Computed values

r2SCAN run on La3O4 (R-3m) finished: calculated band gap = 0.00 eV
HSE06 run on GeTcO4 (#31) finished: calculated band gap = 2.62 eV
r2SCAN run on bridgmanite (MgSiO3) (Pnma) finished: mean atomic volume = 8.1 A^3/atom [experiment: volume 8.13 Å³/atom (diffraction)]
r2SCAN run on Ga2TaO5 (#58) finished: mean atomic volume = 13.1 A^3/atom